Simulation summary

Q: What does PBE give for high-temperature tetragonal lanthanum cuprate?
A: The cell length a is 3.820 angstrom, the unit-cell edge length c is 13.17 angstrom, the density is 7.006 g/cc, the average nearest-neighbour interatomic distance is 2.139 angstrom, the distance from copper to the closest atom in its first coordination shell is 1.910 angstrom and the longest Cu–neighbour distance in the first coordination sphere is 1.910 angstrom.
In the lab, La2CuO4 (I4/mmm) shows a = 3.81, c = 13.18 Å (tetragonal). In the lab, La2CuO4 (Cmce) shows a density of 7.03 g/cm³ (single crystal, annealed in N2).

Q: What does PBEsol give for tetragonal BaSrTa2O6 (P4/mmm, No. 123)?
A: The cell length a is 4.053 angstrom, the unit-cell edge length c is 8.102 angstrom, the density is 8.518 g/cc, the average nearest-neighbour interatomic distance is 2.185 angstrom, the distance from tantalum to the closest atom in its first coordination shell is 2.000 angstrom and the longest Ta–neighbour distance in the first coordination sphere is 2.051 angstrom.

Q: What does rVV10 give for trigonal ordered MoS1.5Te0.5 (P3m1, No. 156) (uniaxially strained by -1% along [11-20])?
A: The cell length a is 3.304 angstrom, the unit-cell edge length c is 12.88 angstrom, the density is 5.703 g/cc, the average nearest-neighbour interatomic distance is 2.492 angstrom, the distance from molybdenum to the closest atom in its first coordination shell is 2.431 angstrom and the longest Mo–neighbour distance in the first coordination sphere is 2.745 angstrom.

Q: What does r2SCAN give for monoclinic ordered Mg0.25Zn0.75O (Cm, No. 8)?
A: The cell length a is 11.80 angstrom, the unit-cell edge length b is 3.255 angstrom, the unit-cell edge length c is 5.615 angstrom, the density is 4.982 g/cc, the average nearest-neighbour interatomic distance is 1.968 angstrom and the lattice angle β of the conventional cell is 118.4 degrees.

Q: What does PBE give for rhombohedral LaYAl2O6 (R32, No. 155)?
A: The cell length a is 5.364 angstrom, the unit-cell edge length c is 13.01 angstrom, the density is 5.807 g/cc and the average nearest-neighbour interatomic distance is 2.003 angstrom.

Task: estimate the PBEsol result for forsterite (magnesium orthosilicate) (Pnma, No. 62) (uniaxially strained by -4.5% along [100]).
Answer: cell length a 9.734 angstrom, unit-cell edge length b 6.059 angstrom, unit-cell edge length c 4.798 angstrom, density 3.302 g/cc, average nearest-neighbour interatomic distance 1.754 angstrom and distance from magnesium to the closest atom in its first coordination shell 1.990 angstrom
In the lab, Mg2SiO4 (Pnma) shows a = 10.198, b = 5.979, c = 4.749 Å (diffraction, on the paper's own axes). In the lab, unstrained Mg2SiO4 (olivine, Pnma) shows a density of 3.224 g/cm³ (single crystal, 298 K, bulk density of crystal).

Q: What does PBEsol give for Pt2PdNiSi4 (Pm)?
A: The cell length a is 5.449 angstrom, the unit-cell edge length b is 3.511 angstrom, the unit-cell edge length c is 5.900 angstrom, the density is 9.821 g/cc, the average nearest-neighbour interatomic distance is 2.374 angstrom and the lattice angle β of the conventional cell is 90.24 degrees.

Task: estimate the PBE result for InGa2Al3N6 (Cm) (-1.2% biaxial strain in the (010) plane).
Answer: cell length a 11.78 angstrom, unit-cell edge length b 3.247 angstrom, unit-cell edge length c 7.568 angstrom, density 4.980 g/cc, average nearest-neighbour interatomic distance 1.918 angstrom and distance from gallium to the closest atom in its first coordination shell 1.926 angstrom

Task: estimate the rev-vdW-DF2 result for 2H-tungsten telluride (P6_3/mmc, No. 194) (under biaxial strain of -1.5% in the (0001) plane).
Answer: cell length a 3.482 angstrom, unit-cell edge length c 14.22 angstrom, density 9.762 g/cc, average nearest-neighbour interatomic distance 2.728 angstrom, distance from tellurium to the closest atom in its first coordination shell 2.728 angstrom and longest Te–neighbour distance in the first coordination sphere 2.728 angstrom
In experiments on unstrained WTe2 (Pmn21), the density is 9.43 g/cm³.

Task: estimate the PBE+U result for tetragonal EuCo10Si2 (P4/nmm, No. 129).
Answer: cell length a 8.339 angstrom and unit-cell edge length c 4.596 angstrom

Task: estimate the PBE result for beta-silicon nitride (under biaxial strain of +1% in the (0001) plane).
Answer: cell length a 7.740 angstrom, unit-cell edge length c 2.914 angstrom, density 3.082 g/cc, average nearest-neighbour interatomic distance 1.753 angstrom, distance from silicon to the closest atom in its first coordination shell 1.753 angstrom and longest Si–neighbour distance in the first coordination sphere 1.760 angstrom
In experiments on unstrained Si3N4 (P63/m), a = 7.607, c = 2.911 Å. In experiments on unstrained Si3N4 (β, P63/m), the density is 3.1 g/cm³ (ceramic, hot-pressed).

Q: What does PBE give for Pt2SiGe (Pmc21)?
A: The cell length a is 3.684 angstrom, the unit-cell edge length b is 6.113 angstrom, the unit-cell edge length c is 5.742 angstrom, the density is 12.61 g/cc, the average nearest-neighbour interatomic distance is 2.457 angstrom and the distance from silicon to the closest atom in its first coordination shell is 2.415 angstrom.

Q: What does PBE give for orthorhombic ordered Zr0.5Ti0.5O2 (P2_12_12, No. 18) (under biaxial strain of -0.5% in the (010) plane)?
A: The cell length a is 4.742 angstrom, the unit-cell edge length b is 5.155 angstrom, the unit-cell edge length c is 5.675 angstrom, the density is 4.862 g/cc, the average nearest-neighbour interatomic distance is 1.965 angstrom and the distance from zirconium to the closest atom in its first coordination shell is 2.033 angstrom.
Measurements on unstrained Zr0.5Ti0.5O2 (orthorhombic, Pbcn) find a density of 5.06 g/cm³.

Q: What does PBE give for trigonal PbCdS2 (P3m1, No. 156) (at a pressure of 1.5 GPa)?
A: The cell length a is 4.200 angstrom, the unit-cell edge length c is 7.754 angstrom, the density is 5.380 g/cc, the average nearest-neighbour interatomic distance is 2.613 angstrom, the distance from sulfur to the closest atom in its first coordination shell is 2.543 angstrom and the longest S–neighbour distance in the first coordination sphere is 2.766 angstrom.

Task: estimate the PBEsol result for gray antimony (Sb).
Answer: cell length a 4.326 angstrom, unit-cell edge length c 11.05 angstrom, density 6.770 g/cc, average nearest-neighbour interatomic distance 2.931 angstrom, distance from antimony to the closest atom in its first coordination shell 2.931 angstrom and longest Sb–neighbour distance in the first coordination sphere 2.931 angstrom
As measured, Sb (R-3m) has a = 4.307, c = 11.273 Å (rhombohedral, hexagonal axes) and a density of 6.69 g/cm³ (hexagonal, 293 K).

Q: What does PBEsol give for LiMgIn2 (F-43m)?
A: The cell length a is 7.051 angstrom, the density is 4.943 g/cc, the average nearest-neighbour interatomic distance is 3.053 angstrom, the distance from magnesium to the closest atom in its first coordination shell is 3.053 angstrom and the longest Mg–neighbour distance in the first coordination sphere is 3.053 angstrom.